Task: estimate the SevenNet-0 (machine-learned potential) result for tetragonal Ag2 Ba1 Se2 (I4/mmm) (+2% (001) biaxial strain, out-of-plane dimension fixed) (remark: without LO-TO splitting).
Answer: highest zone-center phonon frequency 136 cm⁻¹

Task: estimate the SevenNet-l3i5 (machine-learned potential) result for orthorhombic Cd1 Hg1 Te3 Zn1 (Imm2) (remark: without LO-TO splitting).
Answer: highest zone-center phonon frequency 164 cm⁻¹

Q: What does PET-OMat-S (machine-learned potential) give for K2LiVS4 (Fddd) (remark: without LO-TO splitting)?
A: The highest zone-center phonon frequency is 505 cm⁻¹.

Q: What does DFT-PBEsol give for cubic perovskite YAlO₃ (remark: without LO-TO splitting)?
A: The highest zone-center phonon frequency is 802 cm⁻¹.

Q: What does DFT-PBE give for L12 ZrIr3 (Pm-3m) (-0.5% biaxial strain in the (001) plane) (remark: without LO-TO splitting)?
A: The highest zone-center phonon frequency is 204 cm⁻¹.

Q: What does DFT-PBEsol give for rhombohedral Al1 In1 Sb2 (R3m) (at p = 8 GPa) (remark: without LO-TO splitting)?
A: The highest zone-center phonon frequency is 351 cm⁻¹.

Q: What does EAM (force field) give for rhombohedral Cu1 Fe1 (R-3m) (remark: without LO-TO splitting)?
A: The highest zone-center phonon frequency is 267 cm⁻¹.

Task: estimate the SevenNet-l3i5 (machine-learned potential) result for YGaAl2N4 (P-42m) (remark: without LO-TO splitting).
Answer: highest zone-center phonon frequency 696 cm⁻¹

Task: estimate the DFT-PBEsol result for orthorhombic O4 Si1 Sn1 (Cmmm) (-0.5% (001) biaxial strain) (remark: without LO-TO splitting).
Answer: highest zone-center phonon frequency 837 cm⁻¹

Q: What does PET-OMAD-S (machine-learned potential) give for orthorhombic Al1 Ti1 (Cmmm) (remark: without LO-TO splitting)?
A: The highest zone-center phonon frequency is 307 cm⁻¹.

Q: What does DFT (r2SCAN) give for ZnAl2 (P-3m1) (-2% biaxial strain in the (0001) plane) (remark: doubtful: the k-mesh, or the interpolation on it, may be too coarse; without LO-TO splitting)?
A: The highest zone-center phonon frequency is 290 cm⁻¹.

Task: estimate the DFT-PBE result for Ga3AlN4 (P3m1) (+2% uniaxial strain along [0001], other dimensions held) (remark: without LO-TO splitting).
Answer: highest zone-center phonon frequency 714 cm⁻¹

Task: estimate the SevenNet-l3i5 (machine-learned potential) result for cubic Li1 Rb1 Se1 (F-43m) (remark: without LO-TO splitting).
Answer: highest zone-center phonon frequency 141 cm⁻¹

Q: What does MACE-MPA-0 (machine-learned potential) give for cubic Ge2 O6 Sc1 Ta1 (Fm-3m) (remark: without LO-TO splitting)?
A: The highest zone-center phonon frequency is 864 cm⁻¹.

Task: estimate the DFT-PBE result for rhombohedral Cd2 Se2 Te3 Zn3 (R3m) (remark: without LO-TO splitting).
Answer: highest zone-center phonon frequency 190 cm⁻¹

Q: What does rigid-ion Morse (force field) give for rhombohedral Ba1 Fe2 O6 Zr1 (R3) (remark: without LO-TO splitting)?
A: The highest zone-center phonon frequency is 810 cm⁻¹.

Task: estimate the PET-MAD-S 1.6 (machine-learned potential) result for Sn3N4 (P31c) (remark: without LO-TO splitting).
Answer: highest zone-center phonon frequency 751 cm⁻¹

Q: What does PET-OMAD-S (machine-learned potential) give for monoclinic Al6 As1 Sb5 (Pm) (remark: without LO-TO splitting)?
A: The highest zone-center phonon frequency is 342 cm⁻¹.

Q: What does PBE+D3(BJ) give for monoclinic Al4 As1 P1 Sb2 (Cm) (+2% (100) biaxial strain) (remark: without LO-TO splitting)?
A: The highest zone-center phonon frequency is 408 cm⁻¹.

Q: What does SevenNet-0 (machine-learned potential) give for K3BiNb2O9 (P4mm) (remark: without LO-TO splitting)?
A: The highest zone-center phonon frequency is 715 cm⁻¹.

Task: estimate the MACE-MPA-0 (machine-learned potential) result for Zr2NbCN2 (Pm) (remark: without LO-TO splitting).
Answer: highest zone-center phonon frequency 589 cm⁻¹

Experimentally, unstrained BiSbTe3 (alloy, R-3m) has a highest zone-centre phonon of 155.5 cm⁻¹ (Raman).
Q: What does CHGNet 0.3.0+D3(BJ) (machine-learned potential) give for BiSbTe3 (R3m) (-2.25% biaxial strain in the (0001) plane, other dimensions held) (remark: without LO-TO splitting)?
A: The highest zone-center phonon frequency is 144 cm⁻¹.

Experiment gives PbTiO3 (P4mm) a highest zone-centre phonon of 626.8 cm⁻¹ (tetragonal perovskite, ceramic, 300 K, unpolarised Raman).
Q: What does DFT-PBEsol give for tetragonal PbTiO3 (P4mm) (remark: without LO-TO splitting)?
A: The highest zone-center phonon frequency is 653 cm⁻¹.

Q: What does DFT-PBEsol give for WB4 (Immm) (+0.75% biaxial strain in the (001) plane) (remark: without LO-TO splitting)?
A: The highest zone-center phonon frequency is 863 cm⁻¹.

Task: estimate the DFT (LDA) result for trigonal Al1 Ga1 N2 (P3m1) (uniaxially strained by -2.25% along [11-20], zero transverse strain) (remark: without LO-TO splitting).
Answer: highest zone-center phonon frequency 734 cm⁻¹

Q: What does PBE+D3(BJ) give for rhombohedral B1 Ga1 N1 P1 (R3m) (in the unit cell of AlBNP) (remark: without LO-TO splitting)?
A: The highest zone-center phonon frequency is 930 cm⁻¹.

Q: What does DFT (r2SCAN) give for hexagonal Pb1 Se2 Ta1 (P-6m2) (uniaxially strained by -3% along [11-20], zero transverse strain) (remark: without LO-TO splitting)?
A: The highest zone-center phonon frequency is 285 cm⁻¹.

Q: What does PET-MAD-S 1.6+D3(BJ) (machine-learned potential) give for monoclinic Bi1 La1 Li2 S4 (C2/m) (remark: without LO-TO splitting)?
A: The highest zone-center phonon frequency is 276 cm⁻¹.

Measurements on Si0.5Ge0.5 (diamond-type random alloy, Fd-3m) find a highest zone-centre phonon of 490 cm⁻¹ (film, 300 K, Raman scattering).
Task: estimate the DFT-PBEsol result for wurtzite SiGe (P63mc) (+2.4% uniaxial strain along [11-20]) (remark: without LO-TO splitting).
Answer: highest zone-center phonon frequency 399 cm⁻¹

Q: What does DFT-PBEsol give for ZrSiC2 (R3m) (+1.6% uniaxial strain along [0001]) (remark: without LO-TO splitting)?
A: The highest zone-center phonon frequency is 743 cm⁻¹.

Task: estimate the SevenNet-l3i5 (machine-learned potential) result for orthorhombic Cu1 In1 Se1 (Cmme) (remark: without LO-TO splitting).
Answer: highest zone-center phonon frequency 305 cm⁻¹

Task: estimate the DFT-PBE result for RuNiAl2 (P4/mmm) (+0.8% uniaxial strain along [001]) (remark: without LO-TO splitting).
Answer: highest zone-center phonon frequency 365 cm⁻¹